First-principles data

According to DFT (PBE), ScZr2Si3 (P2_1/m) has a V/N of 17.9 Å3/atom.
According to r2SCAN+rVV10, LiBaP (P-6m2) has a V/N of 25.1 Å3/atom.
At the r2SCAN+rVV10 level, Ni8Te3 (P-3m1) shows a formation enthalpy of 0.00 eV/atom.
According to HSE06 hybrid DFT, Rb2Zn(SeO3)2 (R-3m) has a theoretical direct gap E_g^dir of 6.07 eV.
According to r2SCAN meta-GGA, Ca2Be2ZrN4 (P21/c) has a V/N of 11.6 Å3/atom.
At the DFT (PBE) level, BaCrHO2 (Cmcm) shows a density of 5.73 g cm⁻³, an energy relative to the most stable decomposition products of -22 meV/atom and a cohesive energy per atom of 4.71 eV/atom.
According to r2SCAN+rVV10, sodium ozonide (Pmmn) has a net magnetization of 0.00 μB/atom.
According to r2SCAN+U, SrFe2(SeO3)4 (P2/m) has a density of 4.26 g cm⁻³.
According to r2SCAN meta-GGA, triiron phosphide (Fm-3m) has a site magnetic moment (max.) of 2.71 μB, a saturation magnetisation μ_0M_s of 1.70 T, a magnitude of the spin polarisation of the Fermi-level density of states of 18 % and a ferromagnetic stabilization energy relative to the lowest competing magnetic order of 103 meV per magnetic atom. Experimentally, Fe3P (I-4) has an ordered moment of 2.12 μB (for Fe, neutron diffraction). Experimentally, Fe3P (tetragonal, I-4) has a saturation magnetisation of 1.19 T (293 K).
At the r2SCAN meta-GGA level, TlOs2O4(PO4) (C2) shows a V/N of 13.7 Å3/atom.
At the r2SCAN meta-GGA level, CsCo2In9 (P6/mmm) shows a V/N of 24.0 Å3/atom.
According to DFT (PBE), Ca2Pd9B5 (P3m1) has a net magnetization of 0.00 μB/atom.
According to r2SCAN meta-GGA, CsCl-type MgAu has a formation enthalpy of -0.61 eV/atom.
At the DFT (PBE) level, TiIrAl (Pnma) shows a density of 9.33 g cm⁻³, an energy relative to the most stable decomposition products of 8 meV/atom, a cohesive energy per atom of 6.15 eV/atom and a total density of states (TDOS) at E_F of 0.54 per eV per atom.
At the r2SCAN+U level, VSiF6 (P312) shows a site magnetic moment (max.) of 2.32 μB, a saturation magnetisation μ_0M_s of 0.00 T and a ferromagnetic stabilization energy relative to the lowest competing magnetic order of -1 meV per magnetic atom.
At the r2SCAN meta-GGA level, CoPt3 (Pm-3m) shows a formation enthalpy of -0.13 eV/atom.
According to r2SCAN meta-GGA, ordered AuI0.5Br0.5 (P-42_1m) has a high-frequency dielectric constant ε_∞ (r2SCAN) of 6.22.
At the r2SCAN+U level, K2V3SbO10 (Pna2_1) shows a density of 3.50 g cm⁻³ and an energy relative to the most stable decomposition products of 19 meV/atom.
At the DFT (PBE) level, MoReB (P4/mbm) shows a net magnetization of 0.00 μB/atom.
According to r2SCAN meta-GGA, Lu2ZnS4 (Fd-3m) has a V/N of 22.4 Å3/atom.
According to a learned potential, Reuss's bound at 300 K, on a structure that the potential relaxed and DFT didn't, ordered CsI0.75Cl0.25 (P4/mmm) has a K_R (300 K, MLIP) of 13.2 GPa.
At the DFT (PBE) level, ScTaB4 (Pmmm) shows a net magnetization of 0.00 μB/atom.
According to DFT (PBE), Ca2SnO4 (Pbam) has a density of 4.64 g cm⁻³, an energy relative to the most stable decomposition products of -27 meV/atom and a cohesive energy per atom of 5.25 eV/atom.
According to DFT (PBE), cubic lithium zinc antimonide has a net magnetization of 0.00 μB/atom.
According to PBEsol+DMFT at 600 K, MnBO3 (R-3) (double counting: following, kelvin: 600) has a percentage of magnetic-ion-derived states at the poorer edge of the DMFT gap E_g, reported as 0 if E_g is zero or set by a wide band of 32 %.
At the DFT (PBE) level, Nb5Cu4Si4 (I4/m) shows a net magnetization of 0.00 μB/atom.
According to DFT (PBE), tungsten monoboride (P-6m2) (ISPIN = 1) has a formation enthalpy of 0.08 eV/atom. As measured, WB (tetragonal, I41/amd) has a formation enthalpy of -66.1 kJ/mol (298 K).
At the r2SCANh level, FeO (R-3m) shows a formation enthalpy of -1.44 eV/atom. In experiments on FeO (wüstite, Fm-3m), the formation enthalpy is -272 kJ/mol (298.15 K, actual composition about Fe0.95O).
At the r2SCAN meta-GGA level, EuPtZn2Ge (I4mm) shows a site magnetic moment (max.) of 6.74 μB, a saturation magnetisation μ_0M_s of 0.00 T, a magnitude of the spin polarisation of the Fermi-level density of states of 0.0 % and a ferromagnetic stabilization energy relative to the lowest competing magnetic order of -5 meV per magnetic atom.
At the r2SCAN+rVV10 level, sodium selenoantimonate (P-43m) shows a bulk modulus B of 22 GPa, a shear modulus G of 5 GPa and a Young modulus of 13 GPa.
At the r2SCAN+rVV10 level, K3AgCr2O8 (P-3m1) shows a shear modulus G of 17 GPa and a Young modulus of 44 GPa.
According to r2SCAN meta-GGA, ST12 silicon has a formation enthalpy of 0.20 eV/atom.